According to r2SCAN+D3(BJ), Sc2InN3 [P-3m1] has a relative permittivity ε$_r$ (electronic contribution, averaged over directions) of 8.377, a directionally averaged long-wavelength refractive index of 2.894 and a birefringence (n$_e$ − n$_o$) of -0.049.
According to PBEsol, BiLi$_3$ [P6$_3$/mmc] ([11-20] axis strained uniaxially by +0.8%) (remark: doubtful) has a relative permittivity ε$_r$ (electronic contribution, averaged over directions) of 10.06.
According to PBEsol, zinc-blende SiGe has a relative permittivity ε$_r$ (electronic contribution, averaged over directions) of 15.04.
At the PBEsol level, TiSiO4 [Cmmm] (remark: doubtful) shows a relative permittivity ε$_r$ (electronic contribution, averaged over directions) of 5.739 and a directionally averaged long-wavelength refractive index of 2.396.
According to PBEsol, cubic SnRb$_2$Br$_6$ ((110) biaxial strain, ε = +1.5%) (remark: doubtful) has a relative permittivity ε$_r$ (electronic contribution, averaged over directions) of 3.559 and a directionally averaged long-wavelength refractive index of 1.887.
At the PBE+D3(BJ) level, Sn$_5$MgO$_6$ [Cm] (at 3 GPa) (remark: doubtful) shows a relative permittivity ε$_r$ (electronic contribution, averaged over directions) of 8.649 and a directionally averaged long-wavelength refractive index of 2.941.
According to PBEsol, CdTe (+1% [111] uniaxial strain, lateral dimensions fixed) (remark: doubtful) has a relative permittivity ε$_r$ (electronic contribution, averaged over directions) of 9.670 and a directionally averaged long-wavelength refractive index of 3.110. As measured, unstrained CdTe (F-43m) has a refractive index of 2.74 (single crystal, average index). As measured, unstrained CdTe (cubic, F-43m) has an electronic permittivity of 7.2.
At the PBEsol level, SnZnMgO$_4$ [Imma] (remark: doubtful) shows a relative permittivity ε$_r$ (electronic contribution, averaged over directions) of 4.689.
At the PBE level, SnZn$_4$SiO$_8$ [F-43m] (remark: doubtful) shows a relative permittivity ε$_r$ (electronic contribution, averaged over directions) of 4.603 and a directionally averaged long-wavelength refractive index of 2.145.
According to PBEsol, CdS [P6$_3$mc] (remark: doubtful) has a relative permittivity ε$_r$ (electronic contribution, averaged over directions) of 6.342 and a directionally averaged long-wavelength refractive index of 2.518. Experimentally, CdS (phase not stated) has a refractive index of 2.5 (average). Experimentally, CdS (wurtzite, P63mc) has an electronic permittivity of 5.31.
According to PBEsol, Ti$_2$Si$_3$C$_5$ [P3m1] (remark: doubtful) has a relative permittivity ε$_r$ (electronic contribution, averaged over directions) of 11.77 and a directionally averaged long-wavelength refractive index of 3.431.
At the PBEsol+D3(BJ)-ATM level, zinc-blende BeS [F-43m] (-2% uniaxial strain along [001]) shows a relative permittivity ε$_r$ (electronic contribution, averaged over directions) of 5.444, a directionally averaged long-wavelength refractive index of 2.333 and a birefringence (n$_e$ − n$_o$) of -0.019.
According to PBE, MgGeN2 [R-3m] (-2% biaxial strain in the (0001) plane) has a relative permittivity ε$_r$ (electronic contribution, averaged over directions) of 5.882, a directionally averaged long-wavelength refractive index of 2.425 and a birefringence (n$_e$ − n$_o$) of -0.150.
According to PBEsol, CdY$_2$S$_4$ thiospinel ((001) biaxial strain, ε = +1%) (remark: doubtful) has a relative permittivity ε$_r$ (electronic contribution, averaged over directions) of 6.441 and a directionally averaged long-wavelength refractive index of 2.538.
At the r²SCAN level, zinc-blende GaN [F-43m] ((001) biaxial strain, ε = -2.4%) shows a relative permittivity ε$_r$ (electronic contribution, averaged over directions) of 5.411. In the lab, unstrained GaN (zincblende, F-43m) shows an electronic permittivity of 5.3 (300 K).
According to PBE, InAlN$_2$ [P3m1] (remark: doubtful) has a relative permittivity ε$_r$ (electronic contribution, averaged over directions) of 6.505 and a directionally averaged long-wavelength refractive index of 2.550.
At the LDA level, AlCsO$_2$ [Fd-3m] shows a relative permittivity ε$_r$ (electronic contribution, averaged over directions) of 3.310.
At the PBEsol level, rutile-type MgF$_2$ ((001) biaxial strain, ε = +1%) shows a relative permittivity ε$_r$ (electronic contribution, averaged over directions) of 2.026, a directionally averaged long-wavelength refractive index of 1.423 and a birefringence (n$_e$ − n$_o$) of 0.012. Measurements on unstrained MgF2 (P42/mnm) find a refractive index of 1.39 (at 633 nm) and a size of the birefringence of 0.012 (single crystal, green light, optically positive). Measurements on unstrained MgF2 (rutile, P42/mnm) find an electronic permittivity of 1.9.
At the PBEsol level, ZnTe ((110) biaxial strain, ε = +0.5%) (remark: doubtful) shows a relative permittivity ε$_r$ (electronic contribution, averaged over directions) of 9.094. Experiment gives unstrained ZnTe (F-43m) an electronic permittivity of 7.4.
According to PBE+D3(BJ), alpha-cristobalite SiO$_2$ (at 12 GPa) has a relative permittivity ε$_r$ (electronic contribution, averaged over directions) of 2.777. Measurements on SiO2 (P41212) at ambient pressure find an electronic permittivity of 2.2 (along c).
According to PBEsol, PdNa$_2$C$_2$ [P-3m1] ((0001) biaxial strain, ε = +1.2%) (remark: doubtful) has a relative permittivity ε$_r$ (electronic contribution, averaged over directions) of 7.898 and a directionally averaged long-wavelength refractive index of 2.810.
At the PBE+D3(BJ) level, AlBNP [P-6m2] (remark: doubtful) shows a relative permittivity ε$_r$ (electronic contribution, averaged over directions) of 11.31.
According to r2SCAN+D3(BJ)-ATM, MgO has a relative permittivity ε$_r$ (electronic contribution, averaged over directions) of 2.988. In experiments on it, the electronic permittivity is 2.964 (cubic).
At the PBEsol level, ZrSiC$_2$ [P6$_3$mc] (remark: doubtful) shows a relative permittivity ε$_r$ (electronic contribution, averaged over directions) of 14.34 and a directionally averaged long-wavelength refractive index of 3.787.